Task: estimate the HSE06 result for wurtsalt ZnZrN2 (space group P3m1).
Answer: calculated direct band gap 3.94 eV and bandgap calculated with spin–orbit coupling (SOC) 3.19 eV

Task: estimate the HSE06 result for Pb2Bi2Cu2O4TeSe (space group Pmma, orthorhombic).
Answer: calculated direct band gap 0.88 eV

Task: estimate the HSE06 result for ScNbN2 (space group P63/mmc).
Answer: calculated direct band gap 0.43 eV and bandgap calculated with spin–orbit coupling (SOC) 0.37 eV

Q: What does HSE06 give for Be4TeSe3 (space group Pmn21)?
A: The calculated direct band gap is 3.69 eV.

Q: What does HSE06 give for CaSO3 (space group P21/c)?
A: The calculated direct band gap is 4.63 eV.

Task: estimate the HSE06 result for kyawthuite (BiSbO4) (space group C2/c).
Answer: calculated direct band gap 4.54 eV and bandgap calculated with spin–orbit coupling (SOC) 4.11 eV

Q: What does HSEsol give for ordered Ge0.75Si0.25O2 (space group P2_1/c, monoclinic)?
A: The calculated direct band gap is 4.75 eV, the ρ is 5.95 g/cm³ and the formation energy with respect to competing phases is 34 meV per atom.

Q: What does HSEsol give for CuIn5S8 (space group R-3m, rhombohedral)?
A: The calculated direct band gap is 1.45 eV, the ρ is 4.92 g/cm³ and the formation energy with respect to competing phases is 11 meV per atom.
When Cu0.5In2.5S4 (alloy, spinel, Fd-3m) is measured, the density is 4.85 g/cm³ (X-ray density). When CuIn5S8 (alloy, Fd-3m) is measured, the smallest direct gap is 1.62 eV (300 K, photoresponse edge of a surface barrier).

Q: What does HSE06 give for Tl2TiO3 (space group P21/m)?
A: The calculated direct band gap is 2.18 eV and the bandgap calculated with spin–orbit coupling (SOC) is 2.10 eV.

Q: What does HSE06 give for ThCdAs2 (space group P3m1, trigonal)?
A: The calculated direct band gap is 1.79 eV.

Task: estimate the r2SCAN+rVV10 result for AgBiP2S6 (space group P2_1, monoclinic).
Answer: calculated direct band gap 1.77 eV
As measured, AgBiP2S6 (P-1) has a band gap of 1.7 eV (powder, 295 K, diffuse reflectance).

Q: What does HSE06 give for CsBa2ReO6 (space group P21/c)?
A: The calculated direct band gap is 3.56 eV.

Q: What does HSE06 give for SrSc2Te4 (space group Pnma, orthorhombic)?
A: The calculated direct band gap is 1.08 eV and the bandgap calculated with spin–orbit coupling (SOC) is 0.84 eV.

Task: estimate the HSE06 result for Cd2Sn2SbAs3 (space group C2, monoclinic).
Answer: calculated direct band gap 0.18 eV and bandgap calculated with spin–orbit coupling (SOC) 0.05 eV

Task: estimate the HSE06 result for GeMo3O8 (space group P6_3mc, hexagonal).
Answer: calculated direct band gap 3.14 eV, bandgap calculated with spin–orbit coupling (SOC) 3.13 eV and ρ 5.90 g/cm³

Q: What does HSE06 give for MoBSe3 (space group P-3m1, trigonal)?
A: The calculated direct band gap is 1.96 eV and the bandgap calculated with spin–orbit coupling (SOC) is 1.52 eV.

Q: What does HSE06 give for KGa3F8 (space group P4/nmm, tetragonal)?
A: The calculated direct band gap is 4.61 eV and the bandgap calculated with spin–orbit coupling (SOC) is 4.57 eV.

Q: What does HSE06 give for Ba3BiBO3 (space group P6_3/mmc, hexagonal)?
A: The calculated direct band gap is 2.36 eV, the bandgap calculated with spin–orbit coupling (SOC) is 1.94 eV, the ρ is 5.60 g/cm³ and the formation energy with respect to competing phases is -37 meV per atom.

Task: estimate the HSE06 result for TiO2 (space group Fmm2).
Answer: calculated direct band gap 3.98 eV
As measured, TiO2 (anatase, I41/amd) has a smallest direct gap of 3.5 eV.

Task: estimate the HSE06 result for NaSr4O4F (space group I4/m, tetragonal).
Answer: calculated direct band gap 4.98 eV and bandgap calculated with spin–orbit coupling (SOC) 4.98 eV

Task: estimate the HSE06+D3 result for dicalcium silicide (space group P6_3/mmc, hexagonal).
Answer: calculated direct band gap 0.89 eV, ρ 2.01 g/cm³ and formation energy with respect to competing phases 576 meV per atom
Experimentally, Ca2Si (Pnma) has a band gap of 0.9 eV (298 K) and a density of 2.12 g/cm³ (X-ray density).

Task: estimate the HSE06 result for yttrium hafnate (space group Ama2, orthorhombic).
Answer: calculated direct band gap 5.57 eV, ρ 7.60 g/cm³ and formation energy with respect to competing phases 36 meV per atom

Q: What does HSE06 give for Tm2YSiO5N (space group Cmc2_1, orthorhombic) (remark: 4f levels left out)?
A: The calculated direct band gap is 5.85 eV and the bandgap calculated with spin–orbit coupling (SOC) is 5.69 eV.

Task: estimate the HSE06 result for Be2Si2SbAs3 (space group Pmma).
Answer: calculated direct band gap 0.19 eV and bandgap calculated with spin–orbit coupling (SOC) 0.15 eV

Task: estimate the HSE06 result for BaPdS2 (space group Cmcm, orthorhombic).
Answer: calculated direct band gap 1.22 eV

Task: estimate the HSE06 result for LiMg3InTeSe4 (space group P1, triclinic).
Answer: calculated direct band gap 2.98 eV

Q: What does HSE06 give for LiZnGaSi3S3 (space group Pmc2_1, orthorhombic)?
A: The calculated direct band gap is 1.13 eV.

Q: What does HSE06 give for LuTa3O9 (space group P2_1/m, monoclinic)?
A: The calculated direct band gap is 5.11 eV.

Q: What does HSE06 give for Zr4GeTa2O14 (space group C2/c, monoclinic)?
A: The calculated direct band gap is 3.54 eV.

Task: estimate the HSE06+D3 result for NbSCl (space group Pnnm, orthorhombic).
Answer: calculated direct band gap 1.63 eV, bandgap calculated with spin–orbit coupling (SOC) 1.17 eV, ρ 4.86 g/cm³ and formation energy with respect to competing phases 71 meV per atom

Task: estimate the HSE06 result for Sc2HfO5 (space group Cmc2_1, orthorhombic).
Answer: calculated direct band gap 6.58 eV

Task: estimate the HSE06 result for Rb2AgVTe4 (space group Fddd, orthorhombic).
Answer: calculated direct band gap 1.57 eV and bandgap calculated with spin–orbit coupling (SOC) 1.32 eV